With MACE-MPA-0 (machine-learned potential), we obtain for MgAl$_{2}$Te$_{4}$ (space group Ama2) a volume of 33.8 Å³ per atom.

Calculations on MnInF$_{6}$ (space group R-3m) with SevenNet-l3i5 (machine-learned potential) yield a volume of 12.1 Å³ per atom.

Calculations on SiO$_{2}$ (space group P6$_{3}$22) (-1.6% uniaxial strain along [0001]) with non-SCC DFTB (tight binding) yield a volume of 14.7 Å³ per atom. In the lab, unstrained SiO2 (P3221) shows a volume of 13.03 Å³/atom (diffraction).

With MACE-MPA-0 (machine-learned potential), we obtain for Fe$_{5}$Pt$_{4}$Mn (space group P4/mmm) a volume of 13.5 Å³ per atom.

With SevenNet-l3i5 (machine-learned potential), we obtain for Sc$_{5}$Ag$_{4}$In (space group P4/mmm) (+0.75% biaxial strain in the (001) plane) a volume of 21.0 Å³ per atom.

With EAM (force field), we obtain for CoPt$_{2}$Ni$_{5}$ (space group I4/mmm) a volume of 11.7 Å³ per atom.

Calculations on AuAlTi2O6 (space group P4/mmm) (at 12 GPa) with HSEsol yield a volume of 10.1 Å³ per atom.

With DFT (PBEsol), we obtain for Mn$_{2}$Co$_{4}$SiGe (space group P4/mmm) (+2% biaxial strain in the (001) plane) a volume of 11.2 Å³ per atom.

Calculations on C2H6Zn (space group P21/c) (at 3 GPa) with rVV10 yield a volume of 8.1 Å³ per atom.

Calculations on Au$_{6}$CuAl$_{2}$ (space group C2/m) (+3.6% biaxial strain in the (001) plane) with r2SCAN meta-GGA yield a volume of 16.9 Å³ per atom.

With SevenNet-0+D3(BJ) (machine-learned potential), we obtain for Hg$_{2}$Zn$_{2}$SeTe$_{3}$ (space group P3m1) a volume of 30.1 Å³ per atom.

Calculations on Hf2Mn3Ga (space group R-3m) with DFT (PBEsol) yield a volume of 14.2 Å³ per atom.

Calculations on Pb$_{5}$Mg$_{2}$Se$_{2}$Te$_{5}$ (space group R3m) with GFN1-xTB (tight binding) yield a volume of 26.4 Å³ per atom.

With HSE06 hybrid DFT, we obtain for GaAl5B2N8 (space group P3m1) a volume of 9.4 Å³ per atom.

Calculations on Pb$_{2}$NbTaO$_{6}$ (space group P4/mmm) (at 8 GPa) with r2SCAN-L yield a volume of 13.0 Å³ per atom.

Calculations on SiCl$_{3}$ (space group R-3) (at 1 GPa) with r2SCAN+D3(BJ) yield a volume of 26.0 Å³ per atom.

Calculations on BaSrHfS$_{4}$ (space group I4mm) with SevenNet-0 (machine-learned potential) yield a volume of 27.1 Å³ per atom.

Calculations on MgScAl6 (space group P4/mmm) with r2SCAN meta-GGA yield a volume of 17.2 Å³ per atom.

Calculations on In$_{4}$SnC$_{2}$Te (space group P-6m2) with r2SCAN meta-GGA yield a volume of 20.2 Å³ per atom.

Calculations on IrRu$_{7}$ (space group Fm-3m) with r2SCAN meta-GGA yield a volume of 13.7 Å³ per atom.

With DFT (PBEsol), we obtain for IrRu5 (space group Cmmm) a volume of 13.5 Å³ per atom.

With r2SCAN meta-GGA, we obtain for Hf$_{5}$Ir (space group Cmmm) (at 4 GPa) a volume of 19.3 Å³ per atom.

Calculations on SrCuSe$_{2}$ (space group Cmcm) (+2.4% biaxial strain in the (001) plane) with r2SCAN meta-GGA yield a volume of 27.2 Å³ per atom.

With MS0, we obtain for CuAl$_{5}$ (space group P-3m1) a volume of 15.3 Å³ per atom.

With DFT (PBEsol), we obtain for NiGeO2 (space group P1) (at 4 GPa) a volume of 10.3 Å³ per atom.

Calculations on ZnPbGe$_{4}$N$_{2}$ (space group P-6m2) with r2SCAN+rVV10 yield a volume of 17.6 Å³ per atom.

With DFT (PBEsol), we obtain for LaY$_{2}$O$_{4}$ (space group Cmcm) a volume of 14.5 Å³ per atom.

Calculations on LaPt$_{3}$B (space group P4mm) with TM yield a volume of 16.4 Å³ per atom.

Calculations on Mn3IrRhSe8 (space group Cm) with MACE-MPA-0 (machine-learned potential) (remark: not the ground state) yield a volume of 22.4 Å³ per atom.

Calculations on Nb$_{5}$W$_{4}$Cr (space group P4/mmm) with N12 yield a volume of 16.2 Å³ per atom.

With DFT (PBEsol), we obtain for TiNbPd$_{4}$ (space group C2/m) a volume of 15.0 Å³ per atom.

Calculations on V$_{4}$Ru$_{8}$Ga$_{3}$Si (space group Pmmm) (-3% uniaxial strain along [010]) with r2SCAN meta-GGA yield a volume of 13.1 Å³ per atom.